First-principles data

Experimentally, unstrained K2Te (fluorite, Fm-3m) has a density of 2.51 g/cm³ (X-ray). When antifluorite K2Te (-1% strain applied along the [001] axis) is calculated with DFT (r2SCAN), the mass density is 2.503 g cm⁻³, the nearest-neighbor distance averaged over all atoms is 3.539 Å, the shortest K nearest-neighbour distance is 3.539 Å, the largest K–ligand distance in the first coordination shell is 3.539 Å and the average lateral strain is 0.281 %.
We ran DFT (PBEsol) on rock-salt ScSb (Fm-3m) (at 1.5 GPa) and found that its DOS within ~0.2 eV of E_F is 0.187 states/eV per atom, its average Fermi velocity is 6.997 10⁵ m/s, its G_Hill is 38.67 GPa, its Young's modulus (Voigt–Reuss–Hill average) is 99.56 GPa, its single-crystal elastic constant C11 is 184.3 GPa and its single-crystal elastic constant C12 is 24.81 GPa.
We ran DFT (r2SCAN) on TiRhAl2 (P4/mmm) and found that its single-crystal elastic constant C13 is 117.6 GPa, its single-crystal elastic constant C33 is 224.7 GPa, its single-crystal elastic constant C44 is 115.3 GPa, its ν_VRH is 0.299, its polycrystalline longitudinal elastic wave velocity v_l is 6.661 km/s and its shear sound speed (polycrystalline) is 3.568 km/s.
Measurements on TiC (Fm-3m) at ambient pressure find a volume of 10.13 Å³/atom (diffraction). When rock-salt TiC (Fm-3m) (at 3 GPa) is calculated with PET-OMAD-S (machine-learned potential), the V/N is 9.8 Å^3/atom.
As measured, unstrained Ni3Si (Pm-3m) has a band gap of 0 eV (metallic, no gap). We ran DFT (LDA) on Ni3Si (No. 221) (+1.6% strain applied along the [111] axis) and found that its calculated band gap E_g is 0.00 eV.
When ordered Ga0.5In0.5P (No. 156) is calculated with DFT (r2SCAN), the enthalpy of formation is -0.40 eV atom⁻¹.
We ran BLYP on BaAlGeH (No. 156) (under biaxial strain of +2% in the (0001) plane, other dimensions fixed) (remark: doubtful) and found that its reciprocal of the direction-averaged inverse hole effective mass is 0.184 m_0.
We ran DFT (PBEsol) on Li2ClF (No. 123) and found that its K_0 is 45 GPa.
When PtCuAl (No. 44) is calculated with PET-OMAD-S (machine-learned potential), the V/N is 13.4 Å^3/atom.
When SrMg2N2 (No. 164) (+1.6% axial strain along [11-20] at fixed cross-section) is calculated with DFT (PBEsol), the nearest-neighbor distance averaged over all atoms is 2.278 Å, the shortest Mg nearest-neighbour distance is 2.165 Å and the largest Mg–ligand distance in the first coordination shell is 2.233 Å.
In experiments on unstrained SiC (phase not stated), the shear modulus is 192 GPa (ceramic, armour-grade tile, density 3.154 g/cm3, ultrasonic) and the Poisson's ratio is 0.16 (ceramic, hot pressed). In experiments on unstrained SiC (α, P63mc), the Young's modulus is 480 GPa (ceramic, hot-pressed). When 2H-SiC (P63mc) (+1.5% biaxial strain in the (10-10) plane) is calculated with DFT (PBEsol), the G_Hill is 180.5 GPa, the Young's modulus (Voigt–Reuss–Hill average) is 417.0 GPa, the strain-induced change in total energy is 7.589 meV per atom, the average of the two in-plane principal stresses (tension taken as positive) is 7.903 GPa and the ν_VRH is 0.155.
When Cu2Al3 (No. 164) ((0001) plane strained biaxially by -2%) is calculated with rVV10, the DOS within ~0.2 eV of E_F is 0.277 states/eV per atom, the strain-induced change in total energy is 9.416 meV per atom and the average of the two in-plane principal stresses (tension taken as positive) is -5.045 GPa.